Calculated properties

Compound & Space group & Case & Theory & Result & experimental value \\
\hline
CaMn$_{2}$P$_{2}$ & P$\bar{3}$m1 & - & r²SCAN & volume 20 Å^3/atom & - \\
CuScSe$_{3}$Sr & Cmcm & - & r²SCAN & E$_{f}$ -1.7 eV atom⁻¹ & - \\
Na$_{3}$S$_{4}$V & I$\bar{4}$3m & - & HSE06 & theoretical minimum direct energy gap 1.95 eV & Na3S4V (P-421c): optical gap 2.1 eV (roughly, at an unstated temperature, by diffuse reflectance, on a powder) \\
LiZnN & F-43m & - & rev-vdW-DF2 & volume 10 Å^3/atom & volume 9.67 Å³/atom (diffraction) \\
Ca$_{2}$Ge$_{3}$La$_{3}$ & P6$_{3}$/mcm & - & GGA-PBE & maximum local magnetic moment 0.07 μ_B; μ$_{0M}$ 0.04 T; absolute DOS spin polarization at E$_{F}$ 33 %; ferromagnetic stabilization energy relative to the lowest competing magnetic order 9 meV per magnetic atom & - \\
CsPd5BiS2 & P4/mmm & wavelength: 633, thickness: 10 & r²SCAN+rVV10, for the best-conducting or the mean polarisation & first plasmon energy E$_{p}$ (best-conducting or mean polarisation) 10.47 eV & - \\
As$_{4}$CaZn & I4$_{1}$/a & temperature: 300 & Boltzmann equation in PET-MAD (on a structure that the potential relaxed and DFT didn't) & κ-weighted median phonon MFP (MLIP, BTE, 300 K) 3.6 nm & - \\
As$_{2}$Ga$_{2}$K$_{2}$O$_{7}$ & Imm2 & - & r²SCAN+rVV10 & E$_{f}$ -1.8 eV atom⁻¹ & - \\
Al$_{2}$CaP$_{2}$ & P6$_{3}$/mmc & - & r²SCAN+rVV10 & electron DOS mass 1.49 m0; effective electron mass m$_{n}$* in the direction of lowest mass 0.26 m0; effective electron mass m$_{n}$* in the direction of largest mass 2.91 m0; vertical energy gap from the conduction band edge to the next band up 0.11 eV; m*$_{DOS}$,h 0.36 m0; hole effective mass in the lightest direction 0.12 m0 & - \\
CsScTe$_{2}$ & P6$_{3}$/mmc & - & r²SCAN, of the electrons alone, at long wavelengths & birefringence δ 0.418; refractive index 2.654 & - \\
CuSi3P4 & Pmm2 & - & r²SCAN & E$_{f}$ -0.1 eV atom⁻¹ & - \\
NaO$_{6}$Te$_{2}$ & C2/m & - & GGA-PBEsol & volume 16 Å^3/atom & - \\
BaHgNa$_{2}$Sb$_{2}$ & P3m1 & - & r²SCAN & volume 30 Å^3/atom & - \\
KTa3S6 & R32 & - & r²SCAN+rVV10 & spectral width of the transparent region above the lowest plasmon frequency 1.32 eV; width of the hyperbolic energy window 0.75 eV; chroma 8; CIE 1976 lightness (L*) 54; a* 2; yellowness (b*) -8 & - \\
K$_{2}$C$_{2}$O$_{4}$·H$_{2}$O & C2/c & - & a symmetry test for polarity (on r²SCAN+rVV10's structure) & intrinsic coercive field 0.0 MV/cm & - \\
CaH$_{8}$Re & Imm2 & - & r²SCAN & net magnetic moment μ 0.0 μB/atom & - \\
P4O9 & Pm & - & r²SCAN & E$_{f}$ -2.0 eV atom⁻¹ & - \\
LuSbSe & P4/nmm & - & rev-vdW-DF2 & volume 24 Å^3/atom & - \\
Na2PbMgO4 & P2/m & - & HSE06 & theoretical minimum direct energy gap 2.82 eV & - \\
BeSc$_{2}$Zn$_{3}$ & R$\bar{3}$m & - & r²SCAN & volume 16 Å^3/atom & - \\
BaS$_{4}$Ta$_{2}$ & P222$_{1}$ & - & r²SCAN+rVV10 & E$_{f}$ -1.6 eV atom⁻¹ & - \\
Cu$_{2}$Ga$_{2}$Sr & I4/mmm & - & r²SCAN & theoretical E$_{gap}$ 0.0 eV & - \\
In$_{3}$Lu$_{2}$Y$_{3}$ & P6$_{3}$/mcm & - & r²SCAN & maximum local magnetic moment 0.09 μ_B; μ$_{0M}$ 0.05 T; absolute DOS spin polarization at E$_{F}$ 42 %; ferromagnetic stabilization energy relative to the lowest competing magnetic order 4 meV per magnetic atom & - \\
NbO$_{4}$Rh & I4$_{1}$md & gap: G0W0 & G0W0@r²SCAN & theoretical minimum direct G0W0 band gap without excitonic effects 1.95 eV & - \\